- MoWO4 (space group No. 187), -1% strain applied along the [1-100] axis: GGA-PBEsol calculated band gap 0.51 eV
- Ga6N5P (space group No. 8): HSE calculated band gap 0.55 eV
- 2H-WSe2, +1.6% strain along the [1-100] axis, no transverse cell relaxation: GW (G0W0@PBE) calculated band gap 1.21 eV; vs lab value: WSe2 (P63/mmc): band gap = 1.2 eV (n-type)
- rhombohedral MoS2, +2.4% strain applied along the [11-20] axis: DFT-LDA calculated band gap 0.67 eV
- GaIn3Te2Se2 (space group No. 156), +1.6% strain applied along the [11-20] axis: HSEsol (remark: doubtful: the gap is so narrow that the bands may be crossed or inverted) calculated band gap 0.04 eV
- InGaN2 (space group No. 8): PBEsol+D3(BJ) calculated band gap 0.33 eV; vs lab value: In0.5Ga0.5N (alloy, wurtzite, P63mc): band gap = 1.75 eV (film, 295 K, optical absorption)
- PdTeSe (space group P3m1), +1% biaxial strain in the (11-20) plane: PBE+D3(BJ) calculated band gap 0.00 eV
- HfO2 (space group No. 29), +2% (001) biaxial strain: HSE06@PBE calculated band gap 6.29 eV; vs lab value: unstrained HfO2 (amorphous): band gap = 5.7 eV (electron energy loss spectroscopy)
- ReNbS4, 2D sheet, biaxial strain ε_∥ = +4.8%: HSE06@PBE calculated band gap 0.96 eV
- SnTiBa2O6 (space group No. 123): HSE calculated band gap 3.34 eV
- SrRb3 (space group No. 221): optB88-vdW calculated band gap 0.00 eV
- MoSSe (space group No. 187): HSE calculated band gap 1.10 eV; vs lab value: MoSSe (Janus 1H monolayer, P3m1): optical gap = 1.75 eV (monolayer, 77 K, photoluminescence)
- CrNbS4 (space group Cmmm), -1.5% biaxial strain in the (001) plane: DFT-LDA calculated band gap 0.00 eV
- K2PbSnBr6 (space group P4/m), at 4 GPa: DFT-LDA calculated band gap 0.36 eV
- Cd2SSe (space group No. 156), +0.75% (11-20) biaxial strain: PBE+D3(BJ) calculated band gap 0.89 eV
- GaS, 2D sheet: GGA-PBEsol calculated band gap 2.49 eV
- GeSi3O8 (space group Cmmm), +3% biaxial strain in the (001) plane, other dimensions held: GGA-PBEsol calculated band gap 3.26 eV
- BiTeI (space group No. 186): r²SCAN calculated band gap 1.42 eV; vs lab value: BiTeI (trigonal polar layered, P3m1): band gap = 0.36 eV (optical spectroscopy)
- InSe (space group No. 58), same cell size and shape as InS: GGA-PBEsol calculated band gap 0.00 eV; vs lab value: unstrained InSe (phase not stated): band gap = 1.2 eV (direct, bulk)
- Ga3InSe4 (space group No. 156): HSE06@PBE calculated band gap 1.24 eV
- NbW2Si6 (space group C222), +3% uniaxial strain along [100], other dimensions held: PW91 calculated band gap 0.00 eV
- IrMgAs2 (space group No. 160), same cell size and shape as MgIrP2: optB88-vdW calculated band gap 0.00 eV
- Mn3O4 (space group No. 141): GGA-PBE (remark: not the ground state) calculated band gap 0.00 eV
- cubic SnCsCl3 (space group No. 221): optB88-vdW calculated band gap 1.00 eV; vs lab value: optical gap = 2.83 eV (at room temperature, by diffuse reflectance, on a powder)